DFT results

strontium hexaaluminate (Al12O19Sr) was studied in DFT (r2SCAN), where its formation energy equals -3.32 eV/atom. Within DFT (r2SCAN), CaMgGe2O6 (C2/c) is found to have a formation energy of -2.46 eV/atom. Within r2SCAN+rVV10, ordered MoTe0.5Se1.5 (P3m1) is found to have a formation energy of -0.62 eV/atom. Experiment gives MoS2 (P63/mmc) a formation enthalpy of -276.14 kJ/mol, or -0.95401 eV/atom (2H, 298 K). molybdenite (MoS2) (P63/mmc) was studied in r2SCAN+D4, where its formation energy equals -1.00 eV/atom. Within DFT (r2SCAN), BTaW (Cmcm) is found to have a formation energy of -0.59 eV/atom. Within r2SCAN+rVV10, AlBr8Ta (Cmcm) is found to have a formation energy of -1.12 eV/atom. In2Nb5 (C2/m) was studied in DFT (r2SCAN), where its formation energy equals -0.03 eV/atom. Experiment gives As2Cd3 (I41/acd) a formation enthalpy of -56.01 kJ/mol (emf of a molten-salt cell). α″-As2Cd3 was studied in r2SCAN+rVV10, where its formation energy equals -0.15 eV/atom. Within HSE06+D3, Ga36Se35Te (P3m1) is found to have a formation energy of -0.66 eV/atom. Within r2SCAN+rVV10, GaIn2P3 (I-4m2) is found to have a formation energy of -0.38 eV/atom. C3Cr2Ta2 (C2/m) was studied in DFT (r2SCAN), where its formation energy equals -0.40 eV/atom. As measured, Cu3Sn (phase not stated) has a formation enthalpy of -30.1 kJ/mol. Within DFT (r2SCAN), Cu3Sn (P63/mmc) is found to have a formation energy of 0.03 eV/atom. Within DFT (r2SCAN), HfRh4Y3 (P4/mmm) is found to have a formation energy of -0.89 eV/atom. Within DFT (r2SCAN), CdMg5O6 (C2/m) is found to have a formation energy of -2.63 eV/atom. Within r2SCAN+rVV10, UNi4Zn (F-43m) is found to have a formation energy of -0.25 eV/atom. GaNV2 (P63/mmc) (without spin polarization) was studied in DFT (r2SCAN), where its formation energy equals -0.86 eV/atom.